Calculated properties

Crystal	Symmetry	System	lab value	Theory	Remark	Result
SnC	P6₃mc, #186	-	-	PET-OMat-S (machine-learned potential)	-	formation energy from the elements 0.7 eV per atom
CdCl2-type NiCl₂	-	-	a = 3.47 Å, density = 3.544 g/cm³	r²SCAN+rVV10	-	unit-cell edge length a 3.444 Å; unit-cell parameter c 17.10 Å; mass per unit volume 3.675 g/cm^3; average nearest-neighbour interatomic distance 2.387 Å; shortest Ni–neighbor distance in the first coordination shell 2.387 Å; longest Ni–X distance (X = first-shell neighbor) 2.387 Å
ordered In₀.₁₂₅Ga₀.₁₂₅Al₀.₇₅N	Pm, #6	-	-	DFT (PBEsol)	-	average volume per atom 11 Å³/atom
Ba₂NiMoSe₆	Fm3̄m, #225	-	-	DFT (PBEsol)	doubtful	largest local magnetic moment (spin contribution) 0.784 μB
AgAlSSe	R3m, #160	under biaxial strain of -1.5% in the (0001) plane	-	revPBE+D3(BJ)	-	E(ε) − E(0) 1.857 meV per atom; average in-plane stress (tensile positive) -0.840 GPa
BN	F4̄3m, #216	under biaxial strain of -1.6% in the (001) plane	BN (hexagonal (h-BN), P63/mmc): smallest direct gap = 6.4 eV (film, 300 K, photocurrent spectroscopy)	revPBE+D3(BJ)	-	calculated smallest direct gap 8.820 eV
GaIn₂BN₄	Pm, #6	-	-	GW (G0W0@PBE)	-	calculated smallest direct gap 1.002 eV
LiCaAgAl	F-43m	at 5 GPa	-	DFT (PBE)	without LO-TO splitting	highest phonon wavenumber at q = 0 (without LO–TO splitting) 335 cm-1